First-principles data

| Compound | Symmetry | experimental value | Method | B0 [GPa] |
|---|---|---|---|---|
| Mg2Zn2SeTe3 | Pm | - | GGA-PBEsol | 44 |
| AlGa2P2As | Imm2 | - | PET-MAD-S 1.6 (machine-learned potential) | 74 |
| CuAu-ordered Ga2SbAs | - | - | PET-OMat-S (machine-learned potential) | 52 |
| Ta2AsP | Imm2 | - | PET-OMAD-S (machine-learned potential) | 191 |
| In3Al2BN6 | P31m | - | GGA-PBE | 159 |
| SiS2O6 | P21/c | - | SevenNet-l3i5 (machine-learned potential) | 38 |
| Co2AlFe | P4/mmm | - | EAM (force field) | 166 |
| AlGaO3 | R3c | - | MACE-MPA-0 (machine-learned potential) | 219 |
| Mg6SiSn2 | Immm | - | MACE-MPA-0+D3(BJ) (machine-learned potential) | 55 |
| WMoC | Pna21 | - | MACE-MPA-0 (machine-learned potential) | 338 |
| ScYO3 | R32 | - | MACE-MPA-0+D3(BJ) (machine-learned potential) | 154 |
| B5P3As2 | Imm2 | - | GGA-PBEsol | 158 |
| InAlO3 | R3c | - | GGA-PBE | 167 |
| zinc blende gallium(III) phosphide | - | bulk modulus = 87.5 GPa (zinc blende, single crystal, single-crystal XRD in diamond anvil cell) | GGA-PBEsol | 85 |
| Sn3Si5 | Amm2 | - | r²SCAN | 69 |
| TaWMo2 | P2/m | - | EAM (force field) | 261 |
| anatase-type ZrO2 | I41/amd | ZrO2 (P21/c): bulk modulus = 159 GPa (powder, 298 K, synchrotron X-ray diffraction under hydrostatic pressure) | MACE-MPA-0 (machine-learned potential) | 153 |
| AlIn3As4 | P-43m | - | PET-MAD-S 1.6 (machine-learned potential) | 58 |
| MnCoPdNi | Pmm2 | - | GGA-PBEsol | 188 |
| InAlGa2As3Sb | Cm | - | MACE-MPA-0 (machine-learned potential) | 56 |
| Sb8Se5STe6 | P1 | - | PET-OMAD-S+D3(BJ) (machine-learned potential) | 48 |
| ZnCd3S4 | P-43m | - | PET-OMAD-S+D3(BJ) (machine-learned potential) | 69 |
| FeTi2S2Se2 | C2/m | - | MACE-MPA-0 (machine-learned potential) | 54 |
| Nb4As3P | C2 | - | PET-MAD-S 1.6 (machine-learned potential) | 159 |